Calculated properties

According to optB88-vdW, AgCu2AsSe4 (P-42m) has an E_form of 0.08 eV atom⁻¹.
According to vdW-DF3-opt1, indium scandium phosphide (In3Sc2P5) (R-3m) (remark: doubtful: it includes the strain energy of another functional's geometry) has an E_form of -0.54 eV atom⁻¹.
At the RPA@r2SCAN level, rubidium potassium cadmium telluride (RbKCdTe) (F-43m) (remark: doubtful: it includes the strain energy of another functional's geometry) shows an E_form of -0.75 eV atom⁻¹.
At the WC level, GeTe2 (I4/mcm) (remark: doubtful: it includes the strain energy of another functional's geometry) shows an E_form of 0.07 eV atom⁻¹.
According to WC, Hg5Cd2Te7 (R-3m) (remark: doubtful: it includes the strain energy of another functional's geometry) has an E_form of -0.17 eV atom⁻¹.
According to r2SCAN+D3(BJ), indium gallium aluminum selenide (InGaAlSe3) (Cm) has an E_form of -0.70 eV atom⁻¹.
According to MS1, tristrontium dibismuthide (Sr3Bi2) (R-3) (remark: doubtful: it includes the strain energy of another functional's geometry) has an E_form of -0.95 eV atom⁻¹.
At the rev-vdW-DF2 level, HfZr3S3Se5 (Cm) shows an E_form of -1.49 eV atom⁻¹.
According to optPBE-vdW, cadmium orthogermanate (Cd2GeO4) (Pbam) has an E_form of -1.46 eV atom⁻¹.
At the r²SCAN level, TiTaMoIr (F-43m) shows an E_form of -0.65 eV atom⁻¹.
At the DFT-LDA level, Nb5Ir (Cmmm) (remark: doubtful: it includes the strain energy of another functional's geometry) shows an E_form of -0.25 eV atom⁻¹.
According to HSE, intermetallic NiAg7 (I4/mmm) has an E_form of 0.11 eV atom⁻¹.
According to RPA@PBEsol, CoNi2Cd (P4/mmm) (remark: doubtful: it includes the strain energy of another functional's geometry) has an E_form of 0.08 eV atom⁻¹.
According to rev-vdW-DF2, FeGeO2 (Cm) has an E_form of -1.12 eV atom⁻¹.
According to TM, intermetallic CuSnBi (P-43m) (remark: doubtful: it includes the strain energy of another functional's geometry) has an E_form of 0.07 eV atom⁻¹.
According to GGA-PBEsol, Cr2Ir (Fd-3m) has an E_form of -0.11 eV atom⁻¹.
According to revTPSS, strontium zirconium titanium oxide (Sr2ZrTiO6) (P4/mmm) has an E_form of -3.23 eV atom⁻¹.
At the DFT-LDA level, HgIn4Sb4Se (R3m) (remark: doubtful: it includes the strain energy of another functional's geometry) shows an E_form of -0.11 eV atom⁻¹.
At the PET-OMat-S (machine-learned potential) level, PdCu2In2 (R-3m) shows an E_form of -0.13 eV atom⁻¹.
At the r²SCAN level, Sn5SeTe4 (R-3m) (remark: doubtful: it includes the strain energy of another functional's geometry) shows an E_form of -0.28 eV atom⁻¹.
According to HSE, intermetallic Ta3Ni4 (I4/mmm) has an E_form of -0.28 eV atom⁻¹.
In experiments on C6Cl6 (P21/c), the formation enthalpy is -127.6 kJ/mol (298 K, quoted from CRC Handbook). According to rVV10, hexachlorobenzene (perchlorobenzene) has an E_form of -0.19 eV atom⁻¹.
At the PET-MAD-S 1.6 (machine-learned potential) level, vanadium zinc nitride (V3ZnN2) (P6_3/mmc) shows an E_form of -0.89 eV atom⁻¹.
According to DFT-LDA, In5AlP4As2 (P3m1) (remark: doubtful: it includes the strain energy of another functional's geometry) has an E_form of -0.25 eV atom⁻¹.
At the r²SCAN level, gold copper sulfide (Au3CuS2) (I4_1/amd) shows an E_form of -0.08 eV atom⁻¹.
According to GGA-PBEsol, intermetallic AgIn4 (R-3m) has an E_form of 0.02 eV atom⁻¹.
According to SevenNet-l3i5 (machine-learned potential), Zr4O2SbS (P-6m2) (remark: doubtful: it relaxed to a cell whose proportions differ from the given one's by over 8%) has an E_form of -1.64 eV atom⁻¹.
According to PET-OMat-S (machine-learned potential), La2CoAg (P21/m) (remark: doubtful: it relaxed to a cell whose proportions differ from the given one's by over 8%) has an E_form of -0.19 eV atom⁻¹.
According to RPA@PBEsol, Co3CuN (Pm-3m) (remark: doubtful: it includes the strain energy of another functional's geometry) has an E_form of 0.10 eV atom⁻¹.
According to HSE, In3AlN3P (P3m1) (remark: doubtful: it includes the strain energy of another functional's geometry) has an E_form of -0.16 eV atom⁻¹.
According to r²SCAN, TaPd2Cu (I4/mmm) has an E_form of -0.32 eV atom⁻¹.
According to MACE-MPA-0 (machine-learned potential), AlInPSb (Pm) has an E_form of -0.24 eV atom⁻¹.